HfNb2Ba3O9 (space group P-3m1); PBEsol; volume: 14 Å³ per atom
RuUB4 (space group Cmmm), [001] axis strained uniaxially by +1%; MS-B86bl; volume: 10 Å³ per atom
Cu2AlBSe4 (space group I-4); PBEsol+D3; volume: 19 Å³ per atom
Ir2VTa3 (space group Fmm2); PET-OMat-S (machine-learned potential); volume: 17 Å³ per atom
ReCs2Cl6 (space group Fm-3m); MACE-MPA-0 (machine-learned potential); volume: 34 Å³ per atom [lab value: volume = 29.96 Å³/atom (diffraction)]
Sr3NiN3 (space group Cmcm); r2SCAN; volume: 18 Å³ per atom
InPdZrLi (space group P4/nmm); MACE-MPA-0 (machine-learned potential); volume: 19 Å³ per atom
Pt3Mn (space group P4/mmm), (001) in-plane biaxial strain of +1.6%; PBEsol; volume: 15 Å³ per atom [lab value: unstrained Pt3Mn (Pm-3m): volume = 14.83 Å³/atom (diffraction)]
CuPtZr3Hf3 (space group R3); PBEsol; volume: 19 Å³ per atom
Al2NiRh4Cr (space group P4/mmm); r2SCAN (remark: doubtful); volume: 13 Å³ per atom
ThSi2-type YSi2 (space group I41/amd), +3.6% biaxial strain in the (001) plane; PBEsol; volume: 19 Å³ per atom [lab value: unstrained YSi2 (P6/mmm): volume = 17.53 Å³/atom (diffraction)]
A15 IrTi3, [001] axis strained uniaxially by +2%; MACE-MPA-0 (machine-learned potential); volume: 15 Å³ per atom [lab value: unstrained IrTi3 (Pm-3n): volume = 15.64 Å³/atom (diffraction)]
PdMoTe4 (space group Cm); r2SCAN+rVV10; volume: 25 Å³ per atom
PtTi2SiGe (space group I4/m); HSE06; volume: 15 Å³ per atom
AlBiBr6 (space group R-3); PBEsol; volume: 29 Å³ per atom [lab value: AlBiBr6 (P-1): volume = 33.22 Å³/atom (diffraction)]
Co4Al2WMo (space group Amm2); PBEsol; volume: 12 Å³ per atom
BiLaRb2Te4 (space group P2/m), under 1 GPa pressure; r2SCAN; volume: 39 Å³ per atom
AlGa2InP4 (space group I-4); GFN1-xTB (tight binding); volume: 23 Å³ per atom
Ge2SnSe2Te2 (space group C2/m); vdW-DF-cx; volume: 28 Å³ per atom
Nb6Ti (space group I4/mmm); GFN1-xTB (tight binding); volume: 18 Å³ per atom
GaAg7 (space group Fmmm); rMS-RPBEl; volume: 17 Å³ per atom
IrTi4Zr (space group C2/m); CHGNet 0.3.0 (machine-learned potential); volume: 17 Å³ per atom
Al5P2As3 (space group Imm2); r2SCAN; volume: 22 Å³ per atom
Mg2BaP2 (space group I4/mmm); PBEsol; volume: 23 Å³ per atom
Nb3V5 (space group P4/mmm); r2SCAN; volume: 15 Å³ per atom
Li2CrBr4 (space group C2/m), +1.6% biaxial strain in the (010) plane; HSE06; volume: 25 Å³ per atom
SnGePb4 (space group Cm); r2SCAN; volume: 37 Å³ per atom
Al6ScCa (space group P4/mmm), (001) in-plane biaxial strain of -1.5%; PBEsol; volume: 18 Å³ per atom
Sr2UCdO6 (space group Fm-3m); r2SCAN; volume: 16 Å³ per atom
TaLaBa2O6 (space group R-3), [1-100] axis strained uniaxially by +0.75%; PBEsol; volume: 16 Å³ per atom
ZnIrY2 (space group P4/mmm); r2SCAN; volume: 21 Å³ per atom
InNaP (space group P-1); PBEsol; volume: 24 Å³ per atom